Computed values

La<sub>2</sub>Se<sub>3</sub> [I-42d, tetragonal]; r2SCAN+rVV10; shear modulus 33 GPa; Young's modulus of elasticity 83 GPa
Ni3Sb2S2 [C2/m]; r2SCAN; shear modulus 25 GPa; Young's modulus of elasticity 66 GPa
DyRuSi<sub>2</sub> [Cmcm, orthorhombic]; PBEsol; shear modulus 71 GPa; Young's modulus of elasticity 182 GPa
TlPbCdBr<sub>5</sub> [P2<sub>1</sub>/c, monoclinic]; r2SCAN+rVV10; shear modulus 8 GPa; Young's modulus of elasticity 20 GPa
ordered CdSe<sub>0.8</sub>S<sub>0.2</sub> [P3m1, trigonal]; r2SCAN+rVV10; shear modulus 14 GPa; Young's modulus of elasticity 39 GPa
SbBr3 [Pnma]; r2SCAN+rVV10; shear modulus 6 GPa; Young's modulus of elasticity 15 GPa
Ti9B4C7 [R-3m]; r2SCAN; shear modulus 209 GPa; Young's modulus of elasticity 493 GPa
Ta2V4O15 [P4/n]; r2SCAN; shear modulus 45 GPa; Young's modulus of elasticity 102 GPa
Hf<sub>10</sub>Ta<sub>2</sub>Be<sub>4</sub>HgSi<sub>8</sub>Te<sub>4</sub> [Cmmm, orthorhombic]; r2SCAN+rVV10; shear modulus 43 GPa; Young's modulus of elasticity 101 GPa
NiAg<sub>4</sub>O [I4/mmm, tetragonal]; r2SCAN; shear modulus 26 GPa; Young's modulus of elasticity 73 GPa
KCaNi4P4 [P4/mmm]; r2SCAN; shear modulus 40 GPa; Young's modulus of elasticity 98 GPa
alpha′-Ag3In [Pm-3m]; r2SCAN; shear modulus 19 GPa; Young's modulus of elasticity 53 GPa; vs experiment: Ag3In (alloy, P63/mmc): Young's modulus = 82.3 GPa (303 K, nanoindentation)
CuTa<sub>2</sub>S<sub>4</sub> [Pmn2<sub>1</sub>, orthorhombic]; r2SCAN; shear modulus 51 GPa; Young's modulus of elasticity 130 GPa
Y<sub>3</sub>Ge<sub>4</sub>Br [Pmmn, orthorhombic]; r2SCAN+rVV10; shear modulus 49 GPa; Young's modulus of elasticity 118 GPa
Mg<sub>4</sub>SnAs<sub>4</sub> [Pnma, orthorhombic]; r2SCAN+rVV10; shear modulus 24 GPa; Young's modulus of elasticity 62 GPa
La<sub>4</sub>Ti<sub>3</sub>O<sub>12</sub> [P-3, trigonal]; r2SCAN; shear modulus 65 GPa; Young's modulus of elasticity 169 GPa
NaLaCo2O5 [P21/m]; r2SCAN+U; shear modulus 64 GPa; Young's modulus of elasticity 170 GPa
Hg<sub>2</sub>Ti<sub>4</sub>N<sub>3</sub> [P-3m1, trigonal]; r2SCAN; shear modulus 68 GPa; Young's modulus of elasticity 179 GPa
AlZr4N3 [P63/mmc]; r2SCAN; shear modulus 123 GPa; Young's modulus of elasticity 304 GPa
Ni<sub>2</sub>ThO<sub>4</sub> [P4/nmm, tetragonal]; r2SCAN+U; shear modulus 80 GPa; Young's modulus of elasticity 209 GPa
InRuO<sub>4</sub> [P2<sub>1</sub>/c, monoclinic]; r2SCAN; shear modulus 82 GPa; Young's modulus of elasticity 218 GPa
CoNiSi<sub>2</sub> [P2<sub>1</sub>, monoclinic]; r2SCAN; shear modulus 100 GPa; Young's modulus of elasticity 261 GPa
ScIn<sub>7</sub>O<sub>12</sub> [R-3, rhombohedral]; r2SCAN; shear modulus 71 GPa; Young's modulus of elasticity 187 GPa
Zr6Pd16Ge7 [Fm-3m]; r2SCAN; shear modulus 63 GPa; Young's modulus of elasticity 169 GPa
Rb<sub>5</sub>Sc<sub>4</sub>O<sub>8</sub> [Cmmm, orthorhombic]; r2SCAN+rVV10; shear modulus 13 GPa; Young's modulus of elasticity 32 GPa
Mn<sub>2</sub>AsTe [I-42d, tetragonal]; r2SCAN; shear modulus 7 GPa; Young's modulus of elasticity 19 GPa
Pt<sub>3</sub>GaSi<sub>4</sub> [P6<sub>3</sub>/mmc, hexagonal]; r2SCAN; shear modulus 48 GPa; Young's modulus of elasticity 132 GPa
FePt2Cu [P4/mmm]; r2SCAN; shear modulus 87 GPa; Young's modulus of elasticity 232 GPa
ZnMnO2 [Pna21]; r2SCAN; shear modulus 30 GPa; Young's modulus of elasticity 84 GPa
Ag<sub>13</sub>Te [Cmcm, orthorhombic]; r2SCAN+rVV10; shear modulus 24 GPa; Young's modulus of elasticity 66 GPa
CuAl2-type FeGe<sub>2</sub>; r2SCAN; shear modulus 88 GPa; Young's modulus of elasticity 212 GPa
Ba2Ti3NbAs4O2 [Cmmm]; r2SCAN; shear modulus 44 GPa; Young's modulus of elasticity 111 GPa